formula & symmetry & measured & theory & remark & formation energy [eV/atom] \\
\hline
PtCoAl$_4$ & I422, no. 97 & - & RPBE & - & -0.5 \\
TiMn5Sn2 & Amm2 & - & PET-OMat-S (machine-learned potential) & - & 0.0 \\
YTaO$_4$ (yttrium tantalate) & P-4m2, no. 115 & YTaO4 (M' monoclinic, P2/c): formation enthalpy -2067 kJ/mol, or -3.571 eV/atom (powder, 298 K, oxide melt solution calorimetry with literature oxide enthalpies) & r2SCAN & - & -3.3 \\
ReMoS$_2$Te$_2$ & P3m1, no. 156 & - & PBE+D3(BJ) & - & -0.3 \\
ordered ZnS$_{0.5}$Se$_{0.5}$ & Cm, no. 8 & - & MACE-MPA-0 (machine-learned potential) & - & -0.8 \\
G-phase Sc$_6$Ni$_{16}$Ge$_7$ & - & - & PBE & - & -0.6 \\
SrSnBi$_2$ & I4/mmm, no. 139 & - & PET-OMAD-S (machine-learned potential) & - & -0.5 \\
Cs$_4$BiVCl$_{12}$ & P-3m1, no. 164 & - & LDA & doubtful: it includes the strain energy of another functional's geometry & -1.6 \\